Simulation summary

the Ni3Fe(100) surface (space group I4/mmm, tetragonal) (3.5 Å thin film) was studied in PW91, where its work function equals 4.5 eV.

the C11b WSi2(001) surface (3.9 Å thin film) was studied in PBEsol, where its work function equals 4.5 eV. In the lab, WSi2 (I4/mmm) shows a work function of 4.62 eV.

the Heusler VMn2Al(110) surface (space group Fm-3m, cubic) (10.1 Å thin film) was studied in PBEsol (remark: doubtful), where its work function equals 4.9 eV.

The neutral point defect Bi_Se (site 6 of 6) in a sheet of Bi3SbSe6 (20 atoms per supercell) was studied in PBE+D3(BJ) (remark: doubtful), where its work function equals 5.1 eV.

Within PBE, Al substituting for Mn in a sheet of MnBi2Te4 (1 in 4) is found to have a work function of 4.2 eV.

the Ge2Sb2Te5(010) surface (space group Cm, monoclinic) (9.2 Å thin film) was studied in PBE, where its work function equals 4.7 eV. When Ge2Sb2Te5 (metastable rock salt, Fm-3m) is measured, the work function is 5.1 eV (film, (111) face, laser photoemission).

The neutral point defect Bi_Te (site 2 of 8) in a sheet of Bi5SbSeTe8 (30 atoms per supercell) was studied in r2SCAN+D4 (remark: doubtful), where its work function equals 5.2 eV.

Within PBEsol, the NbW2Si6(001) surface (space group Fmmm, orthorhombic) (13.7 Å thin film) is found to have a work function of 4.4 eV.

A freestanding sheet of VOCl was studied in PBEsol, where its work function equals 5.2 eV.

A (100) film of ThSb2 (about 9 Å thick) was studied in PBEsol, where its work function equals 4.8 eV.

the FeCoPt(11-20) surface (space group P3m1, trigonal) (4.0 Å thin film) was studied in PBEsol, where its work function equals 4.9 eV.

The (101) surface of CuO (space group P42/mmc) (5.1 Å film) was studied in rev-vdW-DF2, where its work function equals 5.8 eV. In experiments on CuO (C2/c), the work function is 5.34 eV (photoelectric threshold of semiconductor, surface possibly not fully clean).

Within r2SCAN, the SnPtTe4(100) surface (space group C2/m, monoclinic) (21.9 Å thin film) is found to have a work function of 4.6 eV.

Within LDA, the ZrTiSi2(100) surface (space group Pmn2_1, orthorhombic) (5.6 Å thin film) is found to have a work function of 4.1 eV.

the TaWMo(110) surface (space group I4mm, tetragonal) (11.2 Å thin film) was studied in PBEsol, where its work function equals 4.7 eV.

Within PBE, a (001) thin film of ScAg2 (ca. 14 Å thick, outermost silver exchanged for zinc) is found to have a work function of 4.5 eV.

A freestanding sheet of ZrTe2 (space group P-3m1, trigonal) (2 ML) was studied in PBE, where its work function equals 4.8 eV.

Within PBE, the (001) surface of Fe (space group Fm-3m) (3.4 Å film) (remark: doubtful) is found to have a work function of 4.9 eV. As measured, Fe (bcc, Im-3m) has a work function of 4.68 eV (single crystal, (001) face).

A (10-10) thin film of Ti2Ga (ca. 8 Å thick, outermost gallium exchanged for tin) was studied in r2SCAN (remark: doubtful), where its work function equals 4.3 eV.

Within r2SCAN, the rock salt YSe(001) surface (space group Fm-3m, cubic) (17.1 Å thin film) is found to have a work function of 2.5 eV.

Within r2SCAN, the L12 Fe3Pt(111) surface (space group Pm-3m, cubic) (6.5 Å thin film) is found to have a work function of 4.9 eV.

The (11-20) surface of ScInAlN3 (space group P3m1) (4.7 Å film) was studied in PBEsol, where its work function equals 4.4 eV.

The (001) surface of HfTiN2 (space group Pmmn) (15.8 Å film) was studied in PBE, where its work function equals 3.7 eV.

the TaPtAl2(010) surface (space group Pmc2_1, orthorhombic) (17.0 Å thin film) was studied in PBEsol, where its work function equals 4.1 eV.

Within PBE, the (10-10) surface of 1T-RhTe2 (space group P-3m1) (13.5 Å film) is found to have a work function of 4.6 eV.

Within PBEsol, the Ta3CN2(010) surface (space group Amm2, orthorhombic) (13.7 Å thin film) is found to have a work function of 4.5 eV.

Within PBEsol+D3(BJ), a (0001) thin film of Ag (around 7 Å in thickness) is found to have a work function of 4.7 eV.

The (001) surface of rock-salt HfC (space group Fm-3m) (11.4 Å film) was studied in PBEsol, where its work function equals 4.2 eV. In experiments on HfC (Fm-3m), the work function is 3.47 eV (298 K).

Within PBEsol, the Ti2N(11-20) surface (space group R-3m, rhombohedral) (6.0 Å thin film) is found to have a work function of 3.3 eV.

The (100) surface of MgNi2P (space group Pnma) (12.8 Å film) was studied in PBEsol, where its work function equals 3.5 eV.

the rock salt LaSe(001) surface (15.3 Å thin film) was studied in BLYP, where its work function equals 2.0 eV.

the CrCo(110) surface (space group P4/mmm, tetragonal) (8.6 Å thin film) was studied in PBE (remark: doubtful), where its work function equals 4.6 eV.